Pb5CdTe6 (C2/m), +2% uniaxial strain along [100] / GFN1-xTB (tight binding) / V/N: 30.2 A^3/atom
half-Heusler TaFeSb (F-43m), +1% biaxial strain in the (001) plane / PBEsol / lowest ω_opt(Γ) (< 0 if imaginary): 174.8 1/cm / ε∞ (isotropic average): 21.23 / mean long-wavelength refractive index: 4.607
InAlO3 (I4/mcm) / SCAN (remark: doubtful) / directionally averaged hole effective mass (harmonic mean): 2.207 m_0
alpha-bismuth triselenide / MACE-MPA-0+D3(BJ) (machine-learned potential) / V/N: 28.3 A^3/atom [measured: volume = 28.38 Å³/atom (diffraction)]